Simulation summary

| Crystal | Symmetry | System | Method | Remark | Result | lab value |
|---|---|---|---|---|---|---|
| GeSb2Te4 | - | 2D sheet, biaxially strained in plane by -1% | GGA-PBE | - | average nearest-neighbor distance 2.971 angstrom; thickness between the outermost atoms 11.22 angstrom; shortest Ge nearest-neighbour distance 2.818 angstrom; longest Ge bond length in the first coordination shell 2.818 angstrom | - |
| MgCdZnO3 | Cm, monoclinic | uniaxial [001] strain of +1% | GGA-PBEsol | - | lattice parameter a 11.08 angstrom; b lattice parameter 3.309 angstrom; lattice constant c 4.769 angstrom; mass per unit volume 5.258 g/cm3; average nearest-neighbor distance 2.006 angstrom; shortest O nearest-neighbour distance 1.964 angstrom | - |
| MnFe2Co3Ni6 | Pmm2 | on the lattice of MnFe2Pd3Ni6 | GGA-PBEsol | - | magnetic moment per atom 1.4 μB/atom | - |
| MgZnO2 | Cm, monoclinic | ε_biax = -3% in the (001) plane | GGA-PBEsol | - | lattice parameter a 11.36 angstrom; b lattice parameter 3.172 angstrom; lattice constant c 5.727 angstrom; mass per unit volume 4.392 g/cm3; average nearest-neighbor distance 1.951 angstrom; shortest O nearest-neighbour distance 1.943 angstrom | - |
| CuSiO3 | Pmn21, orthorhombic | at p = 1.5 GPa | r²SCAN+D4 | - | electronic density of states near the Fermi level (within about 0.2 eV) 0.293 states/eV per atom | - |
| cubic SrZrO3 | Pm-3m, cubic | - | WC | - | theoretical minimum direct band gap 3.577 eV | - |
| In2Ga4ScAlSe12 | P1, triclinic | ε_biax = +0.75% in the (010) plane | PBEsol0 | - | theoretical minimum direct band gap 2.074 eV | - |
| La2NiZnSb4 | P-4m2, tetragonal | - | GGA-PBE | - | atomic volume 26 Å3/atom | - |
| Fe3Co2Pd5 | C2/m, monoclinic | +1.6% equibiaxial strain in (100), other strain components zero | GGA-PBE | - | magnetic moment per atom 1.5 μB/atom | - |
| Al3AsSb2 | P3m1, trigonal | - | PET-OMAD-S (machine-learned potential) | - | lowest optical-branch frequency at the BZ center (negative for an imaginary mode) 44.47 1/cm | - |
| L12 Pd3Fe | Pm-3m, cubic | - | GGA-PBE | - | bulk elastic modulus 164 GPa | bulk modulus = 183 GPa (atomically ordered cubic (Cu3Au type), high-pressure powder neutron diffraction) |
| CoCu | P-6m2, hexagonal | - | GGA-PBEsol | - | atomic volume 11 Å3/atom | - |
| ScTaP2 | P-3m1, trigonal | - | GGA-PBEsol | - | electronic density of states near the Fermi level (within about 0.2 eV) 0.323 states/eV per atom | - |
| PtNiGeSi | Pm, monoclinic | - | GGA-PBE | - | E_f -0.5 eV/atom | - |
| LaFeO3 | R-3c, rhombohedral | at p = 4 GPa | WC | - | electronic density of states near the Fermi level (within about 0.2 eV) 0.545 states/eV per atom; DOS spin polarization near EF -65.63 %; largest single-site spin moment (m_max) 2.395 Bohr magnetons | LaFeO3 (Pnma): ordered moment = 4.4 μB (for Fe, at 110 K, by neutron diffraction, on a polycrystal) |
| MgCu3O4 | P-43m, cubic | at p = 8 GPa | CHGNet 0.3.0 (machine-learned potential) | - | atomic volume 11 Å3/atom | - |
| VW2N3 | R32, rhombohedral | R32 configuration, 58% heteroatomic pairs | PET-OMAD-S (machine-learned potential) | - | atomic volume 10 Å3/atom | - |
| zinc-blende GaP | - | - | rSCAN | - | conduction-band effective mass 0.30 mₑ | electron mass = 0.25 m_e (n-type, cyclotron mass, B along [100], pulsed-field cyclotron resonance) |
| Bi2Se3 | - | 2D sheet | HSE | - | theoretical minimum direct band gap 1.795 eV | - |
| Fe2Pt3Ni3 | P4mm, tetragonal | - | GGA-PBE | - | electronic density of states near the Fermi level (within about 0.2 eV) 0.837 states/eV per atom; DOS spin polarization near EF -53.53 %; largest single-site spin moment (m_max) 3.066 Bohr magnetons | - |
| Li2HfMoO6 | C2 | -0.8% biaxial strain in the (010) plane | GGA-PBE | - | longest Hf bond length in the first coordination shell 2.122 angstrom; strain component in the direction normal to (010) 0.296 % | - |
| CoGa2O4 | Fd-3m, cubic | uniaxial [110] strain of -1% | SevenNet-0+D3(BJ) (machine-learned potential) | - | ΔE vs. the undeformed cell 0.500 meV atom⁻¹; uniaxial stress σ (positive in tension) -1.517 GPa | - |
| NbMoPt4Si6 | Pm | -1% uniaxial strain along [010] | GGA-PBE | - | atomic volume 15 Å3/atom | - |
| Al5As2Sb3 | R3m, rhombohedral | - | TPSS | doubtful: it includes the strain energy of another functional's geometry | E_f -0.2 eV/atom | - |